[GW (G0W0 from PBE)] alpha-alane (AlH3), -2.4% equibiaxial strain in (0001), other strain components zero: calculated Eg^dir = 4.567 eV; vs measured: unstrained AlH3 (R-3c): optical gap = 3.72 eV (powder, UV-vis diffuse reflectance absorption edge)
[PBE+D3] indium gallium aluminum nitride In2GaAl3N6 (Cm, monoclinic): calculated Eg^dir = 1.630 eV
[HSE] H2ZnO2, two-dimensional crystal, strained +0.5% along both in-plane axes: calculated Eg^dir = 3.925 eV
[HSE06@PBE] paraelectric LiTaO3: calculated Eg^dir = 5.141 eV; vs measured: LiTaO3 (R3c): smallest direct gap = 4.9 eV (298 K)